Simulation summary

crystal, space group, system, method, remark, volume per atom [Å3/atom], lab value
Cr1 Mn1 V4, P4/mmm, -, hybrid DFT (HSE06), -, 12.1, -
Ga1 In1 Mg2 Sr1, Fmm2, -, DFT (r2SCAN), -, 26.0, -
PdAuSn4, P4/mmm, -, OFR2, -, 23.5, -
Al1 Bi1 In1 P1, Pmm2, -, r2SCAN+SOC, -, 28.5, -
Ga2 Se3 Te1 Tl2, R3m, +2.4% biaxial strain in the (0001) plane, PET-OMat-S+D3(BJ) (machine-learned potential), -, 29.8, -
SrTiF5, C2/c, at 3 GPa, r2SCAN+D3(BJ), -, 13.5, -
Ag3 Cu2 V1, P4/mmm, -, DFT (r2SCAN), not the ground state; doubtful, 14.6, -
Li3 Nb1 O4, I4/mmm, at 6 GPa, hybrid DFT (HSE06), -, 8.4, "Li3 Nb1 O4 (C2/m) at ambient pressure: volume 9.48 Å³/atom (300 K, diffraction)"
As1 Se3 Tl3, R3m, at 1.5 GPa, hybrid DFT (HSE06), -, 28.5, As1 Se3 Tl3 (R3m) at ambient pressure: volume 28.50 Å³/atom (diffraction)
Ag1 Br1 Cl1, P21/m, -, r2SCAN+D3(BJ), -, 25.7, -
Nb1 S2, R-3m, -, optB88-vdW, -, 20.2, -
As3 Cu1 Ge2, Cm, -, hybrid DFT (HSE06), -, 22.1, -
Ba2 La1 O6 Ru1, R-3, -, GAM, not the ground state, 16.3, Ba2 La1 O6 Ru1 (P-1): volume 15.59 Å³/atom (diffraction)
Al1 Cu1 O6 Sn2, R3, at 8 GPa, SOGGA, -, 10.4, -
Pd1 V1, Pmma, -, DFT (PBEsol), -, 13.6, -
Cs1 Lu1 O2, P63/mmc, -, r2SCAN+D3(BJ)-ATM, -, 17.5, -
As2 Be1 In2 P2 Sn1, C2, at 3 GPa, DFT (PBEsol), -, 22.6, -
Ba3 S7 Ti2, I4/mmm, -, PET-OMAD-S (machine-learned potential), -, 23.4, -
CdHgS2, P3m1, -, DFT (LDA), -, 24.2, -
As3 Sb1 Sc6 Se2, C2, -, vdW-DF2, -, 23.0, -
Sn1 Te4 Ti1, P3m1, -, r2SCAN+rVV10, -, 30.5, -
Ta7 W1, Cmmm, -, EAM (force field), -, 17.7, -
SnSi7, R3, -, PET-OMAD-S (machine-learned potential), -, 19.1, -
As2 Ba1 Ca1 P2, P-1, -, MACE-MPA-0 (machine-learned potential), -, 25.5, -
Fe3 Hf2 Ru3 Sn3 Ti1, Imm2, -, DFT (PBEsol), -, 15.0, -
Hf4 Sc1 Ti1, Amm2, -, PET-OMat-S (machine-learned potential), -, 21.7, -
Ge1 Li1 Rh1 Ti1, F-43m, -, MS2, -, 13.6, -
Cd2 Hg1 Mg1 Se4, I-42m, -1.2% biaxial strain in the (001) plane, OFR2, -, 27.6, -
CrB-type CaSi, Cmcm, -3% uniaxial strain along [100], SevenNet-0 (machine-learned potential), -, 23.4, unstrained CaSi (Cmcm): volume 24.22 Å³/atom (diffraction)
SrMgCu, P4/nmm, -, DFT (PBEsol), -, 25.4, -
Al1 Ga1 Se1 Te2, Cm, -, DFT (PBEsol), -, 28.7, -
Ge1 Mg2 O6 Si1, R3, -, DFT (LDA), -, 9.1, -